Simulation summary

AsHgSbSn (space group I2<sub>1</sub>2<sub>1</sub>2<sub>1</sub>, no. 24) was studied in PET-OMAD-S (machine-learned potential), where its V/N equals 31.1 Å3/atom.

Ca<sub>2</sub>Ga<sub>4</sub>Sr (space group Immm, no. 71) was studied in GGA-PBEsol, where its V/N equals 25.4 Å3/atom.

La6MoO12 (space group R-3) (at 8 GPa) was studied in r2SCAN meta-GGA, where its V/N equals 15.2 Å3/atom.

Within rVV10, HfS<sub>6</sub>Zr<sub>2</sub> (space group C2/m, no. 12) is found to have a V/N of 23.0 Å3/atom.

Ag<sub>5</sub>MgSr (space group I-4m2, no. 119) (+0.75% uniaxial strain along [001]) was studied in GGA-PBEsol, where its V/N equals 20.0 Å3/atom.

In the lab, O3Ti2 (R-3c) shows a volume of 10.53 Å³/atom (diffraction). tistarite (O<sub>3</sub>Ti<sub>2</sub>) was studied in GGA-PBEsol, where its V/N equals 10.2 Å3/atom.

Ag<sub>2</sub>BInO<sub>4</sub> (space group I-4, no. 82) was studied in WC, where its V/N equals 12.4 Å3/atom.

Hf<sub>2</sub>In<sub>3</sub>Mg<sub>6</sub>Zr (space group C2/m, no. 12) was studied in OFR2, where its V/N equals 20.6 Å3/atom.

SnClI (space group Pnma) was studied in r2SCAN+rVV10, where its V/N equals 31.6 Å3/atom.

Al<sub>6</sub>MoTi<sub>4</sub>W (space group C2/m, no. 12) was studied in HSE06 hybrid DFT, where its V/N equals 15.6 Å3/atom.

In experiments on Ni3Ta (I4/mmm), the volume is 12.26 Å³/atom (diffraction). D022 Ni<sub>3</sub>Ta (space group I4/mmm, no. 139) was studied in HSE06 hybrid DFT, where its V/N equals 11.9 Å3/atom.

Experimentally, H2NNa (Fddd) has a volume of 11.79 Å³/atom (diffraction). H<sub>2</sub>NNa (space group Pmmn, no. 59) was studied in PET-MAD-S 1.6 (machine-learned potential), where its V/N equals 9.4 Å3/atom.

Experimentally, Cr2O3 (R-3c) has a volume of 9.64 Å³/atom (diffraction). Within GGA-PBEsol, alpha-Cr<sub>2</sub>O<sub>3</sub> (remark: not the ground state) is found to have a V/N of 9.6 Å3/atom.

NaLi2YSb2 (space group P-3m1) was studied in MACE-MPA-0 (machine-learned potential), where its V/N equals 22.9 Å3/atom.

Within HISS, Pt<sub>2</sub>RhSc (space group P4/mmm, no. 123) (-1% uniaxial strain along [100]) is found to have a V/N of 15.1 Å3/atom.

CaMgSe<sub>2</sub> (space group P-4m2, no. 115) was studied in r2SCAN meta-GGA, where its V/N equals 30.5 Å3/atom.

MoTa<sub>2</sub>Zn (space group P4/mmm, no. 123) was studied in GGA-PBEsol, where its V/N equals 16.0 Å3/atom.

Within r2SCAN+D3(BJ), AsP<sub>5</sub> (space group Cm, no. 8) is found to have a V/N of 20.4 Å3/atom.

Rb2N2F (space group C2/m) was studied in optPBE-vdW, where its V/N equals 22.2 Å3/atom.

As<sub>4</sub>Au<sub>4</sub>CaSr<sub>3</sub> (space group C2/m, no. 12) was studied in GGA-PBEsol, where its V/N equals 23.5 Å3/atom.

Al2B3N5 (space group I-4m2) (at 4 GPa) was studied in r2SCAN meta-GGA, where its V/N equals 7.5 Å3/atom.

SiZn<sub>2</sub> (space group R-3m, no. 166) was studied in r2SCAN meta-GGA, where its V/N equals 16.1 Å3/atom.

CoPbTi<sub>2</sub> (space group F-43m, no. 216) was studied in WC, where its V/N equals 16.1 Å3/atom.

Ba2AsCl (space group P4/mmm) was studied in WC, where its V/N equals 34.4 Å3/atom.

HfCoPt2 (space group P4/mmm) was studied in r2SCAN meta-GGA, where its V/N equals 15.1 Å3/atom.

Within WC, Cd<sub>3</sub>SeTe<sub>2</sub> (space group Cm, no. 8) is found to have a V/N of 32.3 Å3/atom.

In experiments on unstrained TiN (Fm-3m), the volume is 9.51 Å³/atom (diffraction). Within SCAN+rVV10, rock-salt TiN (space group Fm-3m) (-1% biaxial strain in the (111) plane) is found to have a V/N of 9.3 Å3/atom.

Ga<sub>7</sub>N<sub>3</sub>Sb<sub>4</sub> (space group R3, no. 146) was studied in HSE06 hybrid DFT, where its V/N equals 19.5 Å3/atom.

Within HSE06 hybrid DFT, ordered Cs<sub>0.4</sub>Li<sub>0.6</sub>At (space group C2/m, no. 12) is found to have a V/N of 43.0 Å3/atom.

MgRhPtAu (space group Pmmm) was studied in PET-MAD-S 1.6 (machine-learned potential), where its V/N equals 15.3 Å3/atom.

ordered Mg<sub>0.5</sub>Cd<sub>0.5</sub>Te (space group Amm2, no. 38) was studied in r2SCAN0, where its V/N equals 34.5 Å3/atom.

When unstrained GaNbO4 (C2) is measured, the volume is 12.59 Å³/atom (diffraction). Within WC, GaNbO4 (space group I-4) (+2% uniaxial strain along [110]) is found to have a V/N of 24.5 Å3/atom.